DFT results

crystal, symmetry, case, functional, remark, result, experiment
Hf2ZnNi3Al2, P-4m2, -, PET-OMat-S (machine-learned potential), without LO-TO splitting, highest zone-center phonon frequency 287 cm⁻¹, -
HfIrCoAl, "F-43m, No. 216", -, PET-OMat-S (machine-learned potential), without LO-TO splitting, highest zone-center phonon frequency 271 cm⁻¹, -
ScPdNi4, "F-43m, No. 216", uniaxial strain ∥ [110]: +3%, r2SCAN meta-GGA, -, lowest optical phonon at the zone centre (negative if imaginary) 114.0 cm⁻¹, -
ordered RbVBr1.5Cl1.5, "Pm, No. 6", -, WC, not the ground state; doubtful: it includes the strain energy of another functional's geometry, energy of mixing from RbVBr3 and RbVCl3 in the P63/mmc structure 11.32 meV/atom, -
gallium monoarsenide, -, -, DFT (PBEsol), -, formation energy -0.32 eV per atom, formation enthalpy -71 kJ/mol (298 K)
RuPSe, "P21/c, No. 14", at 12 gigapascals, PET-MAD-S 1.6 (machine-learned potential), -, lowest optical phonon at the zone centre (negative if imaginary) 134.8 cm⁻¹, -
SiS2, Pnnm, -, optB88-vdW, without LO-TO splitting, highest zone-center phonon frequency 516 cm⁻¹, "SiS2 (bulk chain structure of edge-sharing tetrahedra, Ibam): highest zone-centre phonon 630 cm⁻¹ (Raman)"
LuAlCl6, "C2, No. 5", -, r2SCAN+D3(BJ), doubtful, mean electron effective mass 1.17 electron masses, -
TlPF6, R-3, -, DD-RSH-CAM, -, computed band gap 9.63 eV, -
Mg2Sn3O8, "C2/m, No. 12", -, OFR2, -, formation energy -2.00 eV per atom, -
MnPd2In, "Fm-3m, No. 225", -, rVV10, -, density of states within about 0.2 eV of the Fermi level 0.498 states/eV per atom; mean Fermi velocity 6.848 10⁵ m/s; spin polarisation near the Fermi level -22.60 %; largest spin moment on one atom 4.018 μB, "ordered moment 4.3 μB (powder, for Mn, neutron diffraction)"
Ca4AsP11, P1, -, PET-OMat-S (machine-learned potential), -, lowest optical phonon at the zone centre (negative if imaginary) 53.46 cm⁻¹, -
TiRhCuAl, "F-43m, No. 216", -, r2SCAN meta-GGA, -, resistivity at 300 K 47.5 μΩ cm, -
ScLaInSn, "F-43m, No. 216", -, PET-OMat-S (machine-learned potential), without LO-TO splitting, highest zone-center phonon frequency 131 cm⁻¹, -
A15 Nb3Ir, -, -, PET-OMAD-S (machine-learned potential), -, longitudinal speed of sound in a polycrystal 5.227 km/s; transverse speed of sound in a polycrystal 2.701 km/s; elastic Debye temperature 352.0 K, "Debye temperature 377 K (calorimetric, specific heat)"
ordered In0.6Ga0.4As, "R3m, No. 160", -, HSE06 hybrid DFT, -, computed smallest direct gap 0.358 eV, -
SrBaNI, "P-6m2, No. 187", -, r2SCAN meta-GGA, -, density 5.162 g/cm³; mean distance to the nearest neighbour 2.937 Å; lattice constant a 4.104 Å; lattice constant c 16.13 Å; mean distance from the Ba site to its 3 nearest neighbours 2.789 Å, -
dibarium stannate, "Pbam, No. 55", -, r2SCAN-L, -, mean electron effective mass 0.41 electron masses, -
Eu2BiSb2, "Immm, No. 71", -, MACE-MPA-0 (machine-learned potential), -, bulk modulus 44 GPa, -
TaNb5S6, "P-31m, No. 162", "(0001) in-plane biaxial strain of +3%, no out-of-plane cell relaxation", r2SCAN meta-GGA, -, mean distance to the nearest neighbour 2.558 Å; shortest distance from Nb to its first shell of neighbours 2.562 Å; longest distance from Nb to its first shell of neighbours 2.575 Å, -
CaMgLaGa, F-43m, -, vdW-DF-C09, -, volume 26.9 Å³ per atom, -
In4RhCu, "I422, No. 97", -, HSEsol, -, volume 19.0 Å³ per atom, -
K2NbAsO6, "Fm-3m, No. 225", -, PET-OMAD-S (machine-learned potential), -, lowest optical phonon at the zone centre (negative if imaginary) 179.0 cm⁻¹; mean lattice thermal conductivity at 300 K 13.64 W/(m K); mean lattice thermal conductivity at 300 K with a single isotope of each element 13.74 W/(m K), -
Co2Ni3Ag, "P4/mmm, No. 123", "(001) in-plane biaxial strain of +1.5%, no out-of-plane cell relaxation", MGGAC, -, density of states within about 0.2 eV of the Fermi level 0.894 states/eV per atom; spin polarisation near the Fermi level -68.66 %; largest spin moment on one atom 2.033 μB, -